Cu2LaMg (10-10) [P63/mmc] (11.9 Å thin film) was studied in r²SCAN, where its mean nearest-neighbor separation equals 2.690 Å, its slab thickness between the outermost nuclei equals 10.04 Å and its minimum atomic pair distance r_min equals 2.510 Å.

Within GGA-PBEsol, Hf6C5O [C2/m] (remark: doubtful) is found to have a mean density of states in a window of roughly ±0.4 eV centred on E_F of 0.208 states/eV per atom.

Cd3Mg2STe4 (11-20) [R3m] (6.7 Å thin film) was studied in HISS, where its calculated energy gap equals 2.9 eV.

Within GGA-PBEsol, Sn2InZr [P4/mmm] is found to have a mean density of states in a window of roughly ±0.2 eV centred on E_F of 0.526 states/eV per atom, a mean magnitude of the group velocity on the Fermi surface of 5.479 10⁵ m/s, a Hill shear modulus of 33.37 GPa, a Hill Young's modulus E_H of 87.88 GPa, an elastic stiffness constant C11 of 110.7 GPa and an elastic stiffness constant C12 of 69.24 GPa.

A (100) film of LaZnGa3 (about 9 Å thick) was studied in r²SCAN, where its work function equals 4.1 eV.

Within HSE, Ag substituting for Zn in ZnCaO2 [P3121] (sublattice concentration 1/9) is found to have a calculated maximum gap around the Fermi energy of 2.205 eV, a calculated occupied-unoccupied gap of 1.462 eV, a net spin magnetisation per cell of 1 μB and a maximum spin magnetic moment on a single atom of 0.374 μB.

Within GGA-PBEsol, FeYSi [P4/nmm] is found to have a cell length a of 3.987 Å, a c lattice constant of 6.463 Å, a mass per unit volume of 5.586 g cm⁻³, a mean nearest-neighbor separation of 2.485 Å and a minimum atomic pair distance r_min of 2.301 Å. Measurements on it find c = 6.8 Å (powder).

Within DFT-LDA, Hg2MgSSe2 (110) [Cmc21] (12.6 Å thin film) is found to have a calculated minimum direct band gap of 0.975 eV.

Ti2ZrCo2Ge4 [C2/m] was studied in GGA-PBEsol, where its mean density of states in a window of roughly ±0.4 eV centred on E_F equals 0.666 states/eV per atom and its mixing enthalpy with respect to C2/m Co2Ti3Ge4 and C2/m Co2Zr3Ge4 equals -26.20 meV per atom.

Within AM05, Mo3W4 [C2/m] is found to have a mean density of states in a window of roughly ±0.4 eV centred on E_F of 0.546 states/eV per atom.

RhCuAg7 [Imm2] was studied in MACE-MPA-0 (machine-learned potential), where its Hill shear modulus equals 32.92 GPa, its Hill Young's modulus E_H equals 88.76 GPa, its highest Gamma-point phonon wavenumber of the calculated cell equals 154.5 1/cm, its mixing enthalpy with respect to I4/mmm RhCu8 and I4/mmm RhAg8 equals 34.74 meV per atom, its Poisson's ratio from the Hill-averaged bulk and shear moduli equals 0.348 and its longitudinal sound speed in the polycrystalline material equals 3.750 km s⁻¹.

Ga7BIn4P8As4 [Fmm2] was studied in r²SCAN, where its V/N equals 22 Å³ per atom.

La3Pt2Ge2 [Immm] was studied in r²SCAN, where its mean density of states in a window of roughly ±0.4 eV centred on E_F equals 0.715 states/eV per atom.

Within HSE, HgBa2S3 [Pnma] is found to have a calculated maximum gap around the Fermi energy of 2.357 eV and a calculated occupied-unoccupied gap of 2.357 eV.

Within r²SCAN, Gd2Zr2O7 [Fd-3m] is found to have a maximum spin magnetic moment on a single atom of 6.921 μB.

ZrLi2F6 (10-10) [P-31m] (12.9 Å thin film) was studied in HSE, where its mean nearest-neighbor separation equals 1.973 Å, its slab thickness between the outermost nuclei equals 11.46 Å and its minimum atomic pair distance r_min equals 1.866 Å.

NaFrH2 [P4/nmm] was studied in GGA-PBEsol, where its enthalpy of formation equals -0.2 eV per atom.

Within r²SCAN, WTi2ZrN2 (010) [Amm2] (6.9 Å thin film) is found to have a work function of 3.7 eV.

Within r2SCAN+rVV10, Al4CuAg2Ir [P3m1] is found to have a mean density of states in a window of roughly ±0.4 eV centred on E_F of 0.233 states/eV per atom.

Pd6Ge2As [P-62m] was studied in GGA-PBEsol, where its B_0 equals 170 GPa.

Pb2Cs2STe2 (010) [C2/m] (10.5 Å thin film) was studied in r²SCAN, where its electron affinity (EA) equals 2.2 eV.

Within TM, MnCuCs2Cl6 [I4/mmm] is found to have a maximum spin magnetic moment on a single atom of 4.085 μB.

Within PBEsol+DMFT, ilmenite-type TiNiO3 (11-20) (5.0 Å thin film) (remark: not the ground state; doubtful: differences from other cells or methods may come from unequal k-meshes, smearings or other settings) is found to have a calculated energy gap of 3.0 eV.

Within HSE, ordered Cd0.5Hg0.5S (010) [Pmc21] (21.5 Å thin film) is found to have an electron affinity (EA) of 4.9 eV.

Ga2In5AlTe4Se4 [Pm] was studied in PET-MAD-S 1.6+D3(BJ) (machine-learned potential), where its Hill shear modulus equals 15.68 GPa, its Hill Young's modulus E_H equals 39.59 GPa, its highest Gamma-point phonon wavenumber of the calculated cell equals 365.9 1/cm, its mixing enthalpy with respect to R3m In3GaTe2Se2 and R3m Al3GaTe2Se2 equals -3.074 meV per atom and its Poisson's ratio from the Hill-averaged bulk and shear moduli equals 0.262.

The (001) surface of MgRh2Si [Cmcm] (7.0 Å film) was studied in PBEsol+DMFT, where its largest local d moment surviving at long times in the paramagnet equals 0.048 μB, its largest equal-time local magnetic moment of any d shell equals 1.091 μB and its quasiparticle mass enhancement 1/Z equals 1.083.

A sheet of InSbSe [Cm] (1 layer) was studied in rev-vdW-DF2, where its energy of cleavage equals 0.3 J/m².

Ga3RhSc3Si2 [P-62m] was studied in PET-OMat-S (machine-learned potential) (remark: without LO-TO splitting), where its highest phonon wavenumber at q = 0 (without LO–TO splitting) equals 309 1/cm.

Si substituting for C (next to 6 Ti) in GaTiHfC [P-3m1] (sublattice concentration 1/8) was studied in r²SCAN, where its substitutional energy equals 2.8 eV.

Within HSE, GaRhLa (11-20) [P63/mmc] (6.5 Å thin film) (remark: doubtful: the cell's symmetry or starting geometry may have kept it from a lower structure) is found to have a work function of 3.4 eV.

A two-dimensional structure of ZrSSe [P2/m] (number of layers: 3) was studied in rVV10, where its calculated energy gap equals 0.5 eV. As measured, ZrSSe (P-3m1) has a band gap of 1.46 eV (single crystal, n-type, approximate).

Within GAM, ZnIrLa (11-20) [P-6m2] (4.3 Å thin film) (remark: doubtful) is found to have a mean density of states in a window of roughly ±0.2 eV centred on E_F of 0.491 states/eV per atom.